Simulation summary

| formula | symmetry | case | functional | remark | result | experiment |
|---|---|---|---|---|---|---|
| MgZnO2 | R-3m | - | PBEsol on HSE06 bands+SOC | - | electron mobility at 300 K (mean over directions) 230.3 cm²/(V s); electron mobility at 300 K (in the basal plane) 218.2 cm²/(V s); electron mobility at 300 K (along c) 254.6 cm²/(V s) | - |
| AuPd2Sr | R-3m | - | PET-OMAD-S (machine-learned potential) | - | elastic constant C44 8.99 GPa; Poisson's ratio (Hill average) 0.309 | - |
| RbKHgTe | F-43m | - | r²SCAN | - | energy of formation -0.91 eV per atom | - |
| Ti2WS5Te | P3m1 | on the lattice of WMo2S5Te | LDA | - | calculated band gap 0.00 eV | - |
| AlPd2Mg2 | Immm | +1.5% uniaxial strain along [001] | TASK | - | density of states within about 0.2 eV of the Fermi level 0.341 states/eV per atom | - |
| Sn3Ba2O8 | C2/m | - | HISS | - | calculated smallest direct gap 5.452 eV; hole mass (harmonic mean over directions) 1.841 m_e; shear modulus (Hill average) 42.59 GPa; Young's modulus (Hill average) 113.9 GPa; Poisson's ratio (Hill average) 0.337; longitudinal speed of sound in a polycrystal 5.327 km/s | - |
| Al5Ni4Nb | P4/mmm | - | r²SCAN | - | volume 12.7 Å³ per atom | - |
| TiW2NbC4 | Cmm2 | - | PBEsol | - | elastic Debye temperature 585.4 K | - |
| CdYNS | R-3m | - | HSE06+D3(BJ) | - | mean electron mass 0.26 electron masses | - |
| Hf2Cl4IBr3 | P1 | - | r2SCAN+D3(BJ) | doubtful | mean electron mass 2.36 electron masses | - |
| ordered Mg0.5Cd0.5Se | Cm | at 1 GPa | evGW@r2SCAN | - | calculated band gap 3.21 eV | - |
| CdBa2TeO6 | R-3 | +3.6% biaxial strain in the (0001) plane, other dimensions held | PBEsol | without LO-TO splitting | top optical phonon 625 cm⁻¹ | unstrained CdBa2TeO6 (Fm-3m): highest zone-centre phonon 745 cm⁻¹ (powder, Raman) |